Formula & Symmetry & System & Theory & Result & measured \\
\hline
ordered Sn$_{0.5}$Ge$_{1.5}$Pb & I-4m2, #119 & +4.5% uniaxial strain along [100] & TPSS & volume 32.5 Å³ per atom & - \\
K$_{5}$AuO$_{2}$I$_{2}$ & Pbam, #55 & at 4 GPa & WC & mean electron mass 0.80 electron masses & - \\
Pb$_{2}$FeNbO$_{6}$ & Pmm2, #25 & spins ferromagnetic & LAK & calculated band gap 0.00 eV & PbFe0.5Nb0.5O3 (perovskite, Cm): band gap 2.55 eV (powder, UV-Vis spectroscopy) \\
Ba$_{2}$GeVS$_{6}$ & P-3m1, #164 & - & GGA-PBE & density of states within about 0.2 eV of the Fermi level 0.353 states/eV per atom; spin polarisation near the Fermi level 98.61 %; largest spin moment on one atom 1.046 μB & - \\
SnSi2Ge3 & Imm2 & -2.4% biaxial strain in the (001) plane & GFN1-xTB (tight binding) & lowest optical phonon at the zone centre (negative if imaginary) 46.42 cm⁻¹ & - \\
Nb$_{2}$CN & Imm2, #44 & +1.5% biaxial strain in the (001) plane & GGA-PBEsol & volume 11.2 Å³ per atom & - \\
ordered InCl$_{0.5}$Br$_{0.5}$ & R-3m, #166 & - & WC & volume 32.6 Å³ per atom & - \\
InBN$_{2}$ & R3m, #160 & - & GGA-PBE & mean electron mass 0.15 electron masses & - \\
Fe$_{5}$Ni$_{3}$ & C222, #21 & - & SevenNet-0 (machine-learned potential) & lowest optical phonon at the zone centre (negative if imaginary) 95.13 cm⁻¹ & - \\
Pb4SnTe5 & I4/mmm & - & GGA-PBEsol & hole mass (harmonic mean over directions) 0.102 m_e; shear modulus (Hill average) 27.92 GPa; Young's modulus (Hill average) 69.45 GPa; elastic constant C11 81.01 GPa; elastic constant C12 50.53 GPa & - \\
VSnSe$_{3}$S & - & free-standing 2D crystal, +1.6% biaxial strain in its plane & GGA-PBEsol & mean distance to the nearest neighbour 2.457 Å; height between the outermost atoms 3.031 Å; shortest distance from S to its first shell of neighbours 2.263 Å; longest distance from S to its first shell of neighbours 2.263 Å & - \\
Zn$_{2}$InAlO$_{5}$ & P6$_{3}$/mmc, #194 & - & r²SCAN+D4 & volume 11.3 Å³ per atom & - \\